Calculated properties

RbF·H2O (space group Pnma)
functional: HSE
computed least direct gap: 7.32 eV
density: 2.80 g/cm³
energy above competing phases: -5 meV/atom

Sc3CrO6 (space group R-3)
functional: HSE
computed least direct gap: 5.03 eV

IrNa₄O₄ (space group I4/m)
functional: HSE
computed least direct gap: 2.42 eV

TmKO₂ (space group R3̄m)
functional: HSE
remark: 4f levels left out
computed least direct gap: 5.72 eV
computed band gap with spin-orbit coupling: 5.64 eV

Ga₂InTe₃ (space group C2/m)
functional: HSE
computed least direct gap: 1.79 eV

ordered In₀.₅Al₀.₅Sb (space group P4̄m2)
functional: HSE
computed least direct gap: 1.17 eV

HgAsP (space group R3m)
functional: HSE
computed least direct gap: 1.57 eV

Zn₂Ca₃Li₂P₄ (space group C2/m)
functional: HSE
computed least direct gap: 1.79 eV

B1 cadmium oxide
functional: HSE
computed least direct gap: 2.27 eV
measured: smallest direct gap = 2.3 eV (rock salt)

Nd₂BaS₄ (space group Pnma)
functional: HSE
remark: 4f levels left out
computed least direct gap: 2.47 eV
computed band gap with spin-orbit coupling: 2.45 eV

RaSiO₃ (space group R3̄m)
functional: HSE
computed least direct gap: 4.88 eV

Bi3SbO7 (space group P-1)
functional: HSE
computed least direct gap: 3.61 eV
measured: band gap = 2.71 eV (powder, UV-vis diffuse reflectance)

ZnTlAsO₄ (space group P2₁)
functional: HSE
computed least direct gap: 4.72 eV

MgNaPS₄ (space group I4̄)
functional: HSEsol
computed least direct gap: 4.09 eV
density: 1.94 g/cm³
energy above competing phases: 56 meV/atom

In2GeSe (space group I-42d)
functional: HSE06+D3
computed least direct gap: 0.61 eV
density: 5.56 g/cm³
energy above competing phases: 55 meV/atom

Er₄O₄S₃ (space group Amm2)
functional: HSE
remark: 4f levels left out
computed least direct gap: 3.01 eV

defect chalcopyrite CdAl2Te4 (space group I-4)
functional: HSEsol
computed least direct gap: 2.54 eV
computed band gap with spin-orbit coupling: 2.24 eV
density: 5.07 g/cm³
energy above competing phases: -24 meV/atom
measured: density = 5.1 g/cm³ (defect chalcopyrite, structure uncertain)

ReCs₂F₇ (space group C2/c)
functional: HSE
computed least direct gap: 4.43 eV

Ag2HgSe2 (space group C2/m)
functional: HSE
computed least direct gap: 1.83 eV

Be₄CdTe₅ (space group I4̄m2)
functional: HSEsol
computed least direct gap: 2.34 eV
computed band gap with spin-orbit coupling: 2.06 eV
density: 5.42 g/cm³
energy above competing phases: 37 meV/atom

TiLi₂Cs₂O₄ (space group P1̄)
functional: HSE
computed least direct gap: 5.70 eV
computed band gap with spin-orbit coupling: 5.58 eV

MgCN2 (space group R-3m)
functional: HSE
computed least direct gap: 5.89 eV

Ag₃P₁₁ (space group Cm)
functional: HSE
computed least direct gap: 1.86 eV
density: 3.81 g/cm³
energy above competing phases: -8 meV/atom
measured: density = 3.88 g/cm³ (monoclinic, X-ray density, X-ray diffraction)

Lu₆Ge₄O₁₇ (space group P2/c)
functional: HSE
computed least direct gap: 5.38 eV
computed band gap with spin-orbit coupling: 5.36 eV
density: 7.24 g/cm³
energy above competing phases: -8 meV/atom

Al₃BN₄ (space group Cm)
functional: HSE
computed least direct gap: 5.31 eV

CdLi₂O₂ (space group P3̄m1)
functional: HSE
computed least direct gap: 3.91 eV
computed band gap with spin-orbit coupling: 3.61 eV

ZrBa₆O₈ (space group Fm3̄m)
functional: HSE
computed least direct gap: 4.00 eV

CrYO₄F (space group C2/m)
functional: HSE
computed least direct gap: 3.96 eV

TmZnAsO (space group P4/nmm)
functional: HSE
remark: 4f levels left out
computed least direct gap: 1.76 eV
computed band gap with spin-orbit coupling: 1.64 eV

Ga5As3Te3 (space group Pc)
functional: HSE
computed least direct gap: 0.41 eV

α-tetraphosphorus tetrasulfide
functional: HSE
computed least direct gap: 2.98 eV

LuSnSbO6 (space group P21/c)
functional: HSE
computed least direct gap: 3.29 eV
density: 7.67 g/cm³
energy above competing phases: 44 meV/atom